Computed values

Task: estimate the DFT-r2SCAN result for Al3NPAs (space group Imm2).
Answer: unit-cell parameter a 3.676 Å, lattice parameter b 3.679 Å, cell parameter along the c axis 15.14 Å, density ρ 3.257 g/cm³ and mean nearest-neighbour (NN) spacing 2.183 Å

Task: estimate the DFT-r2SCAN result for NbIrCo (space group P63/mmc) (at 12 GPa).
Answer: unit-cell parameter a 4.179 Å, cell parameter along the c axis 5.270 Å, density ρ 14.33 g/cm³, mean nearest-neighbour (NN) spacing 2.487 Å, smallest first-neighbour distance of cobalt 2.413 Å and longest Co–X distance (X = first-shell neighbor) 2.749 Å

Q: What does DFT-r2SCAN give for SnBi2CaO6 (space group R3)?
A: The unit-cell parameter a is 5.890 Å, the cell parameter along the c axis is 14.80 Å, the density ρ is 7.536 g/cm³, the mean nearest-neighbour (NN) spacing is 2.141 Å, the smallest first-neighbour distance of bismuth is 2.249 Å and the longest Bi–X distance (X = first-shell neighbor) is 2.602 Å.

When PbCu2O2 (C2/c) is measured, a = 8.223, b = 8.289, c = 6.015 Å (diffraction, on the paper's own axes).
Task: estimate the DFT-r2SCAN result for PbCu2O2 (space group C2/c).
Answer: unit-cell parameter a 8.123 Å, lattice parameter b 8.350 Å, cell parameter along the c axis 6.010 Å, density ρ 8.092 g/cm³, mean nearest-neighbour (NN) spacing 1.929 Å and β (conventional cell) 132.5 °

Task: estimate the DFT-r2SCAN result for GaSnAgF6 (space group P312).
Answer: unit-cell parameter a 5.696 Å, cell parameter along the c axis 4.835 Å, density ρ 5.015 g/cm³, mean nearest-neighbour (NN) spacing 2.019 Å, smallest first-neighbour distance of gallium 1.906 Å and longest Ga–X distance (X = first-shell neighbor) 1.906 Å

Q: What does DFT-r2SCAN give for Ti2ZrLuP2 (space group I4mm) (-1.5% (001) biaxial strain)?
A: The unit-cell parameter a is 3.689 Å, the cell parameter along the c axis is 14.73 Å, the density ρ is 7.019 g/cm³, the mean nearest-neighbour (NN) spacing is 2.651 Å, the smallest first-neighbour distance of titanium is 2.609 Å and the longest Ti–X distance (X = first-shell neighbor) is 2.635 Å.

Q: What does DFT-HSE06 give for strontium zincate (space group R-3m) (at a pressure of 6 GPa)?
A: The unit-cell parameter a is 3.668 Å, the cell parameter along the c axis is 17.86 Å, the density ρ is 4.429 g/cm³, the mean nearest-neighbour (NN) spacing is 1.911 Å, the smallest first-neighbour distance of zinc is 1.729 Å and the longest Zn–X distance (X = first-shell neighbor) is 1.729 Å.

Task: estimate the DFT-r2SCAN result for InAgSeTe (space group I2_12_12_1).
Answer: unit-cell parameter a 6.288 Å, lattice parameter b 6.401 Å, cell parameter along the c axis 12.32 Å, density ρ 5.750 g/cm³ and mean nearest-neighbour (NN) spacing 2.684 Å

Task: estimate the DFT-r2SCAN result for AlB3P2As2 (space group P3m1) (-2% (0001) biaxial strain).
Answer: unit-cell parameter a 3.337 Å, cell parameter along the c axis 11.73 Å, density ρ 3.980 g/cm³, mean nearest-neighbour (NN) spacing 2.048 Å, smallest first-neighbour distance of boron 1.976 Å and longest B–X distance (X = first-shell neighbor) 2.076 Å

Q: What does DFT-PBEsol give for HgSiS (space group Pmn2_1)?
A: The unit-cell parameter a is 3.277 Å, the lattice parameter b is 7.336 Å, the cell parameter along the c axis is 5.104 Å, the density ρ is 7.057 g/cm³ and the mean nearest-neighbour (NN) spacing is 2.511 Å.

Q: What does DFT-HSE06 give for ordered Cd0.6Zn0.4Se0.4Te0.6 (space group Imm2) (+2% (010) biaxial strain)?
A: The unit-cell parameter a is 4.470 Å, the lattice parameter b is 4.331 Å, the cell parameter along the c axis is 31.82 Å, the density ρ is 5.439 g/cm³, the mean nearest-neighbour (NN) spacing is 2.688 Å and the smallest first-neighbour distance of tellurium is 2.667 Å.

Task: estimate the DFT-PBEsol result for Ba2PdAuP2 (space group P-6m2).
Answer: unit-cell parameter a 4.253 Å, cell parameter along the c axis 9.262 Å, density ρ 7.325 g/cm³, mean nearest-neighbour (NN) spacing 2.742 Å, smallest first-neighbour distance of barium 3.315 Å and longest Ba–X distance (X = first-shell neighbor) 3.436 Å

Q: What does DFT-r2SCAN give for ordered SrTa0.5Nb0.5F7 (space group Pm)?
A: The unit-cell parameter a is 4.873 Å, the lattice parameter b is 7.216 Å, the cell parameter along the c axis is 6.717 Å, the density ρ is 5.041 g/cm³, the mean nearest-neighbour (NN) spacing is 2.013 Å and the β (conventional cell) is 94.31 °.

Task: estimate the DFT-HSE06 result for SnGe5Se5Te (space group P3m1) (at a pressure of 1.5 GPa).
Answer: unit-cell parameter a 3.992 Å, cell parameter along the c axis 20.64 Å, density ρ 5.854 g/cm³, mean nearest-neighbour (NN) spacing 2.700 Å, smallest first-neighbour distance of selenium 2.654 Å and longest Se–X distance (X = first-shell neighbor) 3.034 Å

Measurements on unstrained SiC (α, P63mc) find a density of 3.2 g/cm³ (ceramic, sintered).
Q: What does DFT-PBEsol give for carborundum (space group Imm2) (+0.75% (010) biaxial strain)?
A: The unit-cell parameter a is 3.108 Å, the lattice parameter b is 9.322 Å, the cell parameter along the c axis is 4.535 Å, the density ρ is 3.041 g/cm³, the mean nearest-neighbour (NN) spacing is 1.757 Å and the smallest first-neighbour distance of silicon is 1.912 Å.

Task: estimate the DFT-r2SCAN result for Ni3IrLu2 (space group R-3m).
Answer: unit-cell parameter a 4.952 Å, cell parameter along the c axis 12.78 Å, density ρ 13.18 g/cm³ and mean nearest-neighbour (NN) spacing 2.637 Å

Q: What does r2SCAN+D3(BJ) give for VSnS2Se2 (space group Pm) (at 6 GPa)?
A: The unit-cell parameter a is 5.371 Å, the lattice parameter b is 3.459 Å, the cell parameter along the c axis is 6.296 Å, the density ρ is 5.562 g/cm³, the mean nearest-neighbour (NN) spacing is 2.440 Å and the mean bond length between the V site and its 6 nearest neighbours is 2.440 Å.

In the lab, V2O5 (Pmmn) shows a = 11.493, b = 3.562, c = 4.369 Å (powder X-ray diffraction, on the paper's own axes). In the lab, unstrained V2O5 (Pmmn) shows a density of 3.357 g/cm³.
Q: What does DFT-r2SCAN give for alpha-divanadium pentoxide (space group Pmmn) (-1.5% (100) biaxial strain)?
A: The unit-cell parameter a is 3.573 Å, the lattice parameter b is 11.35 Å, the cell parameter along the c axis is 4.311 Å, the density ρ is 3.456 g/cm³, the mean nearest-neighbour (NN) spacing is 1.688 Å and the smallest first-neighbour distance of vanadium is 1.573 Å.

Task: estimate the r2SCAN+rVV10 result for PdSnSeS2 (space group C2/m).
Answer: unit-cell parameter a 14.88 Å, lattice parameter b 3.642 Å, cell parameter along the c axis 9.530 Å, density ρ 5.011 g/cm³, mean nearest-neighbour (NN) spacing 2.397 Å and β (conventional cell) 109.1 °

Task: estimate the r2SCAN+D3(BJ) result for ordered In0.5Ga0.5Te (space group P3m1) (+2.4% (0001) biaxial strain).
Answer: unit-cell parameter a 4.289 Å, cell parameter along the c axis 17.12 Å, density ρ 5.354 g/cm³, mean nearest-neighbour (NN) spacing 2.699 Å, smallest first-neighbour distance of tellurium 2.736 Å and longest Te–X distance (X = first-shell neighbor) 2.836 Å

Q: What does DFT-HSE06 give for Al5Sb3As2 (space group Cm)?
A: The unit-cell parameter a is 13.98 Å, the lattice parameter b is 4.225 Å, the cell parameter along the c axis is 10.35 Å, the density ρ is 4.054 g/cm³, the mean nearest-neighbour (NN) spacing is 2.547 Å and the β (conventional cell) is 119.5 °.

Experimentally, unstrained TaN (ε, hexagonal, P-62m) has a density of 13800 kg/m³.
Q: What does DFT-r2SCAN give for tantalum(III) nitride (space group I4_1md) (+0.8% (001) biaxial strain)?
A: The unit-cell parameter a is 2.929 Å, the cell parameter along the c axis is 10.22 Å, the density ρ is 14.77 g/cm³, the mean nearest-neighbour (NN) spacing is 2.232 Å, the smallest first-neighbour distance of tantalum is 2.232 Å and the longest Ta–X distance (X = first-shell neighbor) is 2.261 Å.

Q: What does DFT-r2SCAN give for ZnVTi2 (space group P4/mmm)?
A: The unit-cell parameter a is 3.124 Å, the cell parameter along the c axis is 6.264 Å, the density ρ is 5.762 g/cm³ and the mean nearest-neighbour (NN) spacing is 2.685 Å.

Task: estimate the DFT-r2SCAN result for Mo2W (space group P-1).
Answer: unit-cell parameter a 2.740 Å, lattice parameter b 5.233 Å, cell parameter along the c axis 6.870 Å, density ρ 13.22 g/cm³ and mean nearest-neighbour (NN) spacing 2.729 Å

Task: estimate the DFT-r2SCAN result for RuSrBa2O6 (space group I4/m) (-1% (001) biaxial strain) (remark: not the ground state).
Answer: unit-cell parameter a 5.917 Å, cell parameter along the c axis 8.753 Å, density ρ 6.061 g/cm³, mean nearest-neighbour (NN) spacing 2.128 Å, smallest first-neighbour distance of ruthenium 1.896 Å and longest Ru–X distance (X = first-shell neighbor) 1.959 Å

Task: estimate the DFT-r2SCAN result for ordered Mg0.75Zn0.25O (space group P3m1) (uniaxially strained by -1% along [0001]).
Answer: unit-cell parameter a 3.248 Å, cell parameter along the c axis 10.30 Å, density ρ 3.567 g/cm³, mean nearest-neighbour (NN) spacing 1.967 Å, smallest first-neighbour distance of oxygen 1.960 Å and longest O–X distance (X = first-shell neighbor) 1.983 Å

Task: estimate the DFT-r2SCAN result for CoAu2AgIn (space group P3m1).
Answer: unit-cell parameter a 4.437 Å, cell parameter along the c axis 5.543 Å, density ρ 11.87 g/cm³ and mean nearest-neighbour (NN) spacing 2.669 Å

Q: What does DFT-HSE06 give for CsRbLi2HfSe4 (space group P2)?
A: The unit-cell parameter a is 6.357 Å, the lattice parameter b is 6.327 Å, the cell parameter along the c axis is 7.673 Å, the density ρ is 4.236 g/cm³, the mean nearest-neighbour (NN) spacing is 2.805 Å and the β (conventional cell) is 112.7 °.

Task: estimate the DFT-r2SCAN result for GaAlB2N4 (space group R3m) (at 3 GPa).
Answer: unit-cell parameter a 2.855 Å, cell parameter along the c axis 28.22 Å, density ρ 4.360 g/cm³, mean nearest-neighbour (NN) spacing 1.658 Å, smallest first-neighbour distance of nitrogen 1.509 Å and longest N–X distance (X = first-shell neighbor) 1.926 Å

In experiments on PdZr2 (I4/mmm), a = 3.299, c = 10.88 Å (C11b). In experiments on PdZr2 (amorphous), the density is 7.97 g/cm³ (melt-spun metallic glass, nominal composition).
Task: estimate the DFT-r2SCAN result for MoSi2-type PdZr2.
Answer: unit-cell parameter a 3.338 Å, cell parameter along the c axis 10.78 Å, density ρ 7.990 g/cm³, mean nearest-neighbour (NN) spacing 2.901 Å, smallest first-neighbour distance of zirconium 2.901 Å and longest Zr–X distance (X = first-shell neighbor) 3.702 Å

Task: estimate the DFT-r2SCAN result for Ni3Ru3MoTi (space group P4mm).
Answer: unit-cell parameter a 3.723 Å, cell parameter along the c axis 7.413 Å, density ρ 10.07 g/cm³ and mean nearest-neighbour (NN) spacing 2.559 Å

Task: estimate the DFT-r2SCAN result for CdAg2Se4 (space group I4_1/a) (remark: doubtful: the cell's symmetry or starting geometry may have kept it from a lower structure).
Answer: unit-cell parameter a 7.099 Å, cell parameter along the c axis 12.86 Å, density ρ 6.602 g/cm³, mean nearest-neighbour (NN) spacing 2.553 Å, smallest first-neighbour distance of silver 2.507 Å and longest Ag–X distance (X = first-shell neighbor) 2.538 Å